Computed values

Formula  Space group  Case  measured  Theory  Remark  Result
C3HfSi2  Cmc21  -  -  DFT-PBEsol  -  compression modulus 198 GPa
Ge7Si  Cmm2  -1% biaxial strain in the (001) plane  -  MS2  -  calculated electronic band gap 0.2 eV
alpha-Sn  Fd-3m  -  Sn (diamond cubic (alpha-Sn), Fd-3m): highest zone-centre phonon 198 cm⁻¹ (film, 300 K, Raman spectroscopy)  DFT-PBE  without LO-TO splitting  maximum zone-center phonon frequency (no LO-TO splitting) 176 cm^-1
Fe4Co3Ni  P4/mmm  +2.25% shear strain between [100] and [001]  -  DFT (LDA)  -  calculated electronic band gap 0.0 eV
Mo6PbS8 Chevrel phase  -  +2.4% isotropic strain within the (0001) plane  -  DFT-PBEsol  doubtful  density of states N(E) averaged over approximately E_F ± 0.4 eV 0.504 states/eV per atom
ordered In0.25Ga0.75Se  P3m1  -  -  PBE+D3(BJ)  -  lattice parameter a 3.833 Å; cell length c 16.19 Å; crystallographic density D_x 5.160 g cm⁻³; average distance from each atom to its closest neighbor 2.517 Å
Bi2CoNiO6  P4mm  +2% uniaxial strain along [001]  -  rev-vdW-DF2  -  lattice parameter a 3.696 Å; cell length c 8.595 Å; crystallographic density D_x 8.931 g cm⁻³; average distance from each atom to its closest neighbor 1.983 Å; minimum first-shell distance around Co 1.832 Å; maximum first-shell bond length around cobalt 1.877 Å
BiSe  P21/c  -  -  r2SCAN+D4  doubtful: it includes the strain energy of another functional's geometry  total energy with respect to the P-3m1 structure 149.8 meV atom⁻¹
CoFe  Pm-3m  -  volume 11.66 Å³/atom (diffraction)  LAK  -  atomic volume 12 Å³/atom
NbO4Y  I-4m2  at 12 GPa  NbO4Y (C2/c): optical gap 4.4 eV (at an unstated temperature, from Tauc plots of transmittance, on a single crystal)  DFT-PBEsol  -  calculated direct gap E_g,dir 2.466 eV
ordered Sn0.5Ge0.5  F-43m  -  -  GFN1-xTB (tight binding)  -  atomic volume 28 Å³/atom
Hf2Se8TaZr  P2/m  +1% strain applied along the [010] axis  -  PBE+D3(BJ)  doubtful  density of states N(E) averaged over approximately E_F ± 0.4 eV 0.272 states/eV per atom
AlP  R-3m  -  -  DFT-PBE  -  atomic volume 21 Å³/atom
dhcp Al  P63/mmc  +3% isotropic strain within the (0001) plane  -  DFT-PBEsol  -  ε_⊥ (normal to the (0001) plane) -2.837 %
simple cubic Si  -  -2% isotropic strain within the (111) plane  unstrained Si (Fd-3m): volume 20.02 Å³/atom (diffraction)  DFT-PBEsol  -  atomic volume 16 Å³/atom
ordered ZnSiS1.5Te1.5  C2/m  [001], [010] shear strain component = +3%  -  DFT-PBE  -  average distance from each atom to its closest neighbor 2.433 Å; minimum first-shell distance around S 2.203 Å; maximum first-shell bond length around sulfur 2.717 Å
CdGeSe2  P4mm  -  -  MACE-MPA-0 (machine-learned potential)  doubtful: it includes the strain energy of another functional's geometry  enthalpy of formation -0.1 eV per atom
Ca2Ge2MgPb  I-4  -  -  DFT-PBEsol  -  density of states N(E) averaged over approximately E_F ± 0.4 eV 0.333 states/eV per atom; energy measured from that of the P-4m2 ordering with an unlike-pair fraction of 100% 51.71 meV atom⁻¹
Bi2CaMg2  P-3m1  -  volume 29.76 Å³/atom (diffraction)  DFT (LDA)  -  atomic volume 29 Å³/atom
ordered AlSb0.25As0.75  P-43m  -  -  PBE+D3(BJ)  -  hole effective mass (harmonic mean over directions) 0.191 mₑ
Sn3SSeTe  I4mm  +1% biaxial strain in the (100) plane  -  CHGNet 0.3.0 (machine-learned potential)  -  atomic volume 29 Å³/atom
γ-CuI  -  -  volume 27.74 Å³/atom (diffraction)  DFT-PBE  -  atomic volume 28 Å³/atom
ordered Mg0.2Cd0.8S0.8Se0.2  R3m  -  -  PW91  -  calculated electronic band gap 0.9 eV
FPSe2  Amm2  -  -  PET-MAD-S 1.6 (machine-learned potential)  -  enthalpy of formation -0.5 eV per atom